DFT-PBEsol run on monoclinic HfAgPO5 (space group C2/c, No. 15) finished: ⟨dNN⟩ (P site, 4-fold coordination) = 1.548 Å
DFT-HSE06 run on trigonal ordered KTaSe0.5S1.5 (space group P3m1, No. 156) (remark: doubtful: it includes the strain energy of another functional's geometry) finished: heat of formation = -1.2 eV atom⁻¹
DFT-r2SCAN run on monoclinic AlTa2C (space group Cm, No. 8) finished: crystal density = 11.65 g/cm³, average nearest-neighbor distance = 2.341 Å, Ta–neighbour distance averaged over the 3 closest atoms = 2.176 Å; vs measured: AlTa2C (P63/mmc): density 11.46 g/cm³
DFT-r2SCAN run on tetragonal CdCa2Se2F2 (space group P-4m2, No. 115) finished: electron effective mass = 0.30 mₑ
DSH run on orthorhombic Al2GaN3 (space group Immm, No. 71), at 4 GPa finished: calculated direct band gap = 5.013 eV; vs measured: Al2GaN3 (alloy, P63mc): band gap 4.87 eV (film, optical transmittance and reflectance)
HSE12s run on scheelite-type VLuO4 (space group I41/a, No. 88), at 10 GPa finished: average volume per atom = 11 Å3/atom; vs measured: VLuO4 (I41/amd) at ambient pressure: volume 12.80 Å³/atom (298 K, diffraction)
DFT-r2SCAN run on CaNiGa6 (space group P4/mmm) finished: basal-plane resistivity due to electron-phonon scattering at 300 K = 11.57 μΩ cm, phonon-limited electrical resistivity ρc at 300 K = 25.63 μΩ cm, λ = 0.421, 300 K electron mean free path = 10.89 nm
r2SCAN+D3(BJ)-ATM run on orthorhombic ordered Ga0.2Al0.8N (space group Imm2, No. 44) finished: heat of formation = -1.5 eV atom⁻¹